First-principles data

Compound & Symmetry & System & lab value & Method & Remark & Result \\
\hline
CuV₂O₆ & #38 & - & CuV2O6 (triclinic, P-1): ordered moment 0.72 μB (for Cu, 0 K, powder neutron diffraction with NMR extrapolation) & B3PW91 & - & largest spin moment on one atom 0.732 μB \\
C₃₁H₁₉N₃ & #9 & under biaxial strain of -1.5% in the (001) plane & - & HSE06+D3(BJ) & - & computed band gap 3.18 eV \\
Nb₈Fe & #69 & - & - & LDA & - & computed band gap 0.00 eV \\
B4 MgSe & - & - & - & GLLB-SC & - & hole mass (harmonic mean over directions) 0.695 m_e \\
SiH₃Cl & #36 & - & - & PET-OMat-S+D3(BJ) (machine-learned potential) & - & volume 15.8 Å³ per atom \\
Hf₃VCo₄ & #123 & under biaxial strain of +1% in the (001) plane & - & HISS & - & computed band gap 0.00 eV \\
Ga2CS & I-42d & - & - & SevenNet-l3i5 (machine-learned potential) & - & formation energy -0.15 eV per atom \\
Ta₂Al₃ & #139 & - & Ta2Al3 (phase not stated): formation enthalpy -94.6 kJ/mol (298 K, Knudsen effusion mass spectrometry) & r²SCAN & - & formation energy -0.17 eV per atom \\
C12H8AuN5O3 & C2 & - & - & HSE06+D3 & - & computed smallest direct gap 2.753 eV \\
SnMoGe₂ & #26 & - & - & LDA & - & density of states within about 0.2 eV of the Fermi level 0.272 states/eV per atom \\
NiPdSn2O8 & Imm2 & - & - & r²SCAN & - & volume 10.9 Å³ per atom \\
Zr₃ReAl₃Si₂ & #189 & +2% [0001] uniaxial strain & - & GGA-PBEsol & - & volume 17.1 Å³ per atom \\
Ti5Fe3 & Cmmm & - & - & MACE-MPA-0 (machine-learned potential) & without LO-TO splitting & highest zone-center phonon frequency 314 cm⁻¹ \\
In3Ga4Sb4As3 & R3m & +3.6% biaxial strain in the (0001) plane, other dimensions held & - & GGA-PBEsol & - & energy relative to the unstrained cell 25.10 meV/atom; mean in-plane stress, positive in tension 3.671 GPa \\
YbOCl & #166 & -1% [112̄0] uniaxial strain & - & r²SCAN+D3(BJ) & - & mean electron effective mass 1.23 electron masses \\
K₂SrCd₂Te₄ & #12 & under biaxial strain of -0.8% in the (010) plane & - & HSE06 & - & lattice constant a 17.45 Å; lattice constant b 4.647 Å; lattice constant c 8.662 Å; density 4.538 g/cm³; mean distance to the nearest neighbour 3.057 Å; shortest distance from Te to its first shell of neighbours 2.769 Å \\
AuCu3-type NpPd₃ & - & - & volume 17.17 Å³/atom (diffraction) & MACE-MPA-0 (machine-learned potential) & - & volume 17.7 Å³ per atom \\
Ag₁₂CuIn₃ & #123 & - & - & N12 & - & density of states within about 0.4 eV of the Fermi level 0.304 states/eV per atom \\
VPt₂S₂Se₄ & #164 & spins antiparallel between neighbouring (0001) planes & - & TM & - & computed band gap 0.00 eV \\
C15 LaAl₂ & - & - & band gap 0 eV (a metal, no gap) & r²SCAN+SOC & - & computed band gap 0.00 eV \\
PdAu₅Cu₄ & #65 & - & - & PBEsol+DMFT & - & largest lasting moment of a d shell in the paramagnet 0.000 μB; largest instantaneous moment of a d shell 0.591 μB; mass enhancement of the quasiparticles 1.002 \\
BaZn₂Si & #160 & - & - & GGA-PBEsol & - & elastic constant C13 26.49 GPa; elastic constant C33 77.61 GPa; elastic constant C44 32.14 GPa; Poisson's ratio (Hill average) 0.262; longitudinal speed of sound in a polycrystal 4.057 km/s; transverse speed of sound in a polycrystal 2.303 km/s \\
Ca₂TaO₃ & #71 & at 16 gigapascals & - & r²SCAN & - & volume 11.3 Å³ per atom \\
ScAgNiGa & #186 & - & - & r²SCAN & - & density 7.142 g/cm³; mean distance to the nearest neighbour 2.596 Å; lattice constant a 4.214 Å; lattice constant c 8.506 Å; mean distance from the Ag site to its 11 nearest neighbours 2.785 Å \\